Calculated properties

compound & symmetry & experimental value & theory & result \\
\hline
Nb3O4(PO4)2F & P21/c, No. 14 & - & r²SCAN+rVV10 & V/N 14.3 A^3/atom \\
Ni9O14 & P-1, No. 2 & - & r²SCANh & E_f -1.11 eV per atom \\
La17GdO24ICl5 & P1, No. 1 & - & r2SCAN meta-GGA & bulk modulus B_0 61 GPa \\
Sc5AsS6 & P-1, No. 2 & - & r2SCAN meta-GGA & bulk modulus B_0 66 GPa \\
γ-aluminium oxyhydroxide & Cmc21, No. 36 & volume 8.16 Å³/atom (diffraction) & r2SCAN meta-GGA & V/N 8.0 A^3/atom \\
Bi12RhTa2ReO28(011) & P1, No. 1 & - & r2SCAN meta-GGA & specific surface energy 0.49 J/m2 \\
Lu6Nb3C8 & P1, No. 1 & - & r2SCAN meta-GGA & maximum atomic magnetic moment μ_max 0.02 Bohr magnetons; saturation magnetic polarisation J_s 0.04 T; magnitude of the spin polarisation P at the Fermi energy 54 % \\
Ba3V6O17(O2) & P1, No. 1 & - & r²SCAN0 & calculated energy gap 4.50 eV \\
Ta6CN2 & P-31m, No. 162 & - & r2SCAN meta-GGA & density ρ 15.46 g/cc; formation energy ΔE_cp relative to the most competing phases 21 meV/atom; cohesive energy (E_coh) 8.12 eV per atom; N(E_F) 0.30 per eV per atom \\
Ti8SnO(100) & C2221, No. 20 & - & r2SCAN meta-GGA & specific surface energy 1.79 J/m2 \\
Ca5Ga6O14 & Cmc21 & - & r2SCAN meta-GGA & V/N 13.6 A^3/atom \\
YAg4Sn3Te8(11-20) & R-3m, No. 166 & - & r2SCAN meta-GGA & work function 4.94 eV \\